Calculated properties

| formula | symmetry | case | functional | result | lab value |
|---|---|---|---|---|---|
| Ba3Ti2SnO9 | P4/mmm | - | optB88-vdW | mean electron effective mass 0.66 electron masses | - |
| AuCu2 | P-3m1 | - | rev-vdW-DF2 | volume 14.0 Å³ per atom | - |
| gamma-CuTi-type TiAg | - | - | WC | density of states within about 0.2 eV of the Fermi level 0.521 states/eV per atom | - |
| Co4HfZrSi4 | C2/m | -0.75% strain applied along the [001] axis | PBE | volume 13.5 Å³ per atom | - |
| LaAlO3 | I4/mcm | - | PBE0 | calculated band gap 5.73 eV | LaAlO3 (R-3c): band gap = 5.6 eV (single crystal, optical measurement) |
| Sn4ZnO5 | R-3m | - | SevenNet-0 (machine-learned potential) | lowest optical phonon at the zone centre (negative if imaginary) -166.8 cm⁻¹ | - |
| Ca7MnIr2O12 | R32 | - | PBE+U | largest spin moment on one atom 4.550 μB | - |
| paraelectric CsH2PO4 | - | (001) biaxial strain, ε = +1.5% | PET-MAD-S 1.6 (machine-learned potential) | energy relative to the unstrained cell 1.165 meV/atom; mean in-plane stress, positive in tension 0.825 GPa | - |
| brookite TiO2 | Pbca | -2% strain applied along the [001] axis | PBE | mean electron effective mass 1.73 electron masses | unstrained TiO2 (anatase, I41/amd): electron mass = 1 m_e (smallest effective mass, slightly oxygen-deficient) |
| GeBr4 | P-43m | - | r2SCAN+rVV10 | volume 34.6 Å³ per atom | GeBr4 (P21/c): volume = 34.68 Å³/atom (93 K, diffraction) |
| Co2OSeI2 | Pmm2 | - | r2SCAN+rVV10 | density of states within about 0.2 eV of the Fermi level 0.890 states/eV per atom; spin polarisation near the Fermi level -12.30 %; largest spin moment on one atom 1.712 μB | - |
| B20 CoSi | - | (001) biaxial strain, ε = -1.5% | PBEsol | density 6.973 g/cm³; mean distance to the nearest neighbour 2.284 Å; shortest distance from Si to its first shell of neighbours 2.284 Å; longest distance from Si to its first shell of neighbours 2.724 Å; strain normal to the (001) plane 1.246 % | unstrained CoSi (cubic, P213): density = 6.6 g/cm³ |